DFT results

With an estimate of Ce³⁺'s light (r2SCAN+U ΔSCF and a learned potential's force constants, scaled to measurement), we obtain for BaLuGaO2S2 (Pnma) an estimated Ce³⁺ 5d–4f photoluminescence (PL) energy of 2.20 eV. With an estimate of Ce³⁺'s light (PBEsol ΔSCF and a learned potential's force constants, scaled to measurement), we obtain for orthorhombic LaYO3 (Pnma) (site: Y) an estimated Ce³⁺ 5d–4f photoluminescence (PL) energy of 2.41 eV. With an estimate of Ce³⁺'s light (r2SCAN+U ΔSCF and a learned potential's force constants, scaled to measurement), we obtain for Rb5Gd2Sc3O10 (Cmcm) an estimated Ce³⁺ 5d–4f photoluminescence (PL) energy of 1.85 eV. With an estimate of Ce³⁺'s light (r2SCAN+U ΔSCF and a learned potential's force constants, scaled to measurement), we obtain for monticellite (CaMgSiO4) (Pnma) an estimated Ce³⁺ 5d–4f photoluminescence (PL) energy of 3.10 eV. With an estimate of Ce³⁺'s light (PBEsol ΔSCF and a learned potential's force constants, scaled to measurement), we obtain for BaCa(CO3)2 (P21/m) an estimated Ce³⁺ 5d–4f photoluminescence (PL) energy of 3.36 eV. Calculations on SrAl2S4 (I422) with an estimate of Ce³⁺'s light (r2SCAN+U ΔSCF and a learned potential's force constants, scaled to measurement) yield an estimated Ce³⁺ 5d–4f photoluminescence (PL) energy of 3.23 eV. Calculations on Gd3Al5O12 garnet with an estimate of Ce³⁺'s light (PBEsol ΔSCF and a learned potential's force constants, scaled to measurement) yield an estimated Ce³⁺ 5d–4f photoluminescence (PL) energy of 2.33 eV. With an estimate of Ce³⁺'s light (r2SCAN+U ΔSCF and a learned potential's force constants, scaled to measurement), we obtain for hexagonal YAlO3 an estimated Ce³⁺ 5d–4f photoluminescence (PL) energy of 2.82 eV. Calculations on NaLi2SrCaPN4 (P21) (site: Sr) with an estimate of Ce³⁺'s light (r2SCAN+U ΔSCF and a learned potential's force constants, scaled to measurement) yield an estimated Ce³⁺ 5d–4f photoluminescence (PL) energy of 2.16 eV. Calculations on YAl3S6 (P4/ncc) with an estimate of Ce³⁺'s light (r2SCAN+U ΔSCF and a learned potential's force constants, scaled to measurement) yield an estimated Ce³⁺ 5d–4f photoluminescence (PL) energy of 3.05 eV. Calculations on CaZn(CO3)2 (P-4n2) with an estimate of Ce³⁺'s light (PBEsol ΔSCF and a learned potential's force constants, scaled to measurement) yield an estimated Ce³⁺ 5d–4f photoluminescence (PL) energy of 3.08 eV. With an estimate of Ce³⁺'s light (r2SCAN+U ΔSCF and a learned potential's force constants, scaled to measurement), we obtain for Lu2SCl4 (Pnna) an estimated Ce³⁺ 5d–4f photoluminescence (PL) energy of 3.05 eV. With an estimate of Ce³⁺'s light (r2SCAN+U ΔSCF and a learned potential's force constants, scaled to measurement), we obtain for Y3AlO6 (Cmc21) an estimated Ce³⁺ 5d–4f photoluminescence (PL) energy of 2.66 eV. With an estimate of Ce³⁺'s light (PBEsol ΔSCF and a learned potential's force constants, scaled to measurement), we obtain for CaSiN2 (P212121) an estimated Ce³⁺ 5d–4f photoluminescence (PL) energy of 2.48 eV. Calculations on BaCaSiO4 (P3) with an estimate of Ce³⁺'s light (r2SCAN+U ΔSCF and a learned potential's force constants, scaled to measurement) (remark: in a strongly distorted host) yield an estimated Ce³⁺ 5d–4f photoluminescence (PL) energy of 2.98 eV. Calculations on LaYI3Br3 (R3) with an estimate of Ce³⁺'s light (r2SCAN+U ΔSCF and a learned potential's force constants, scaled to measurement) yield an estimated Ce³⁺ 5d–4f photoluminescence (PL) energy of 3.21 eV. Calculations on SrCa3Lu8O16 (Pm) with an estimate of Ce³⁺'s light (r2SCAN+U ΔSCF and a learned potential's force constants, scaled to measurement) yield an estimated Ce³⁺ 5d–4f photoluminescence (PL) energy of 2.48 eV. With an estimate of Ce³⁺'s light (r2SCAN+U ΔSCF and a learned potential's force constants, scaled to measurement), we obtain for CaLuAlO4 (Pnma) an estimated Ce³⁺ 5d–4f photoluminescence (PL) energy of 2.01 eV. With an estimate of Ce³⁺'s light (PBEsol ΔSCF and a learned potential's force constants, scaled to measurement), we obtain for Cs3Gd2I9 (P63/mmc) an estimated Ce³⁺ 5d–4f photoluminescence (PL) energy of 2.72 eV. With an estimate of Ce³⁺'s light (PBEsol ΔSCF and a learned potential's force constants, scaled to measurement), we obtain for Rb2GdScO4 (P-31m) (site: Gd1) an estimated Ce³⁺ 5d–4f photoluminescence (PL) energy of 1.90 eV. Calculations on La2SiO5 (P21/c) with an estimate of Ce³⁺'s light (PBEsol ΔSCF and a learned potential's force constants, scaled to measurement) yield an estimated Ce³⁺ 5d–4f photoluminescence (PL) energy of 3.41 eV. Calculations on LiBaAl3N4 (I4/m) with an estimate of Ce³⁺'s light (r2SCAN+U ΔSCF and a learned potential's force constants, scaled to measurement) yield an estimated Ce³⁺ 5d–4f photoluminescence (PL) energy of 1.86 eV. With an estimate of Ce³⁺'s light (PBEsol ΔSCF and a learned potential's force constants, scaled to measurement), we obtain for LaYB2O6 (P-1) (site: Y) an estimated Ce³⁺ 5d–4f photoluminescence (PL) energy of 3.30 eV. Calculations on K6Li4Ba5Mg5H30 (R-3m) with an estimate of Ce³⁺'s light (r2SCAN+U ΔSCF and a learned potential's force constants, scaled to measurement) yield an estimated Ce³⁺ 5d–4f photoluminescence (PL) energy of 1.71 eV. Calculations on Li4Sr3Si2N6 (C2/m) (site: Sr1) with an estimate of Ce³⁺'s light (PBEsol ΔSCF and a learned potential's force constants, scaled to measurement) yield an estimated Ce³⁺ 5d–4f photoluminescence (PL) energy of 2.39 eV. Calculations on KBa3CaB3N6 (R-3m) with an estimate of Ce³⁺'s light (PBEsol ΔSCF and a learned potential's force constants, scaled to measurement) yield an estimated Ce³⁺ 5d–4f photoluminescence (PL) energy of 2.18 eV. Calculations on SrBON (P21/c) with an estimate of Ce³⁺'s light (r2SCAN+U ΔSCF and a learned potential's force constants, scaled to measurement) yield an estimated Ce³⁺ 5d–4f photoluminescence (PL) energy of 3.02 eV. With an estimate of Ce³⁺'s light (PBEsol ΔSCF and a learned potential's force constants, scaled to measurement), we obtain for KGdSiO4 (Pnma) an estimated Ce³⁺ 5d–4f photoluminescence (PL) energy of 3.12 eV. With an estimate of Ce³⁺'s light (PBEsol ΔSCF and a learned potential's force constants, scaled to measurement), we obtain for Rb2GdLuO4 (P2/m) an estimated Ce³⁺ 5d–4f photoluminescence (PL) energy of 2.03 eV. With an estimate of Ce³⁺'s light (PBEsol ΔSCF and a learned potential's force constants, scaled to measurement), we obtain for SrCa2Al2N4 (Pnna) an estimated Ce³⁺ 5d–4f photoluminescence (PL) energy of 2.35 eV. Calculations on Sr3GeO5 (P4/ncc) with an estimate of Ce³⁺'s light (r2SCAN+U ΔSCF and a learned potential's force constants, scaled to measurement) yield an estimated Ce³⁺ 5d–4f photoluminescence (PL) energy of 2.75 eV. With an estimate of Ce³⁺'s light (PBEsol ΔSCF and a learned potential's force constants, scaled to measurement), we obtain for Gd3Si6N11 (P4bm) an estimated Ce³⁺ 5d–4f photoluminescence (PL) energy of 2.01 eV.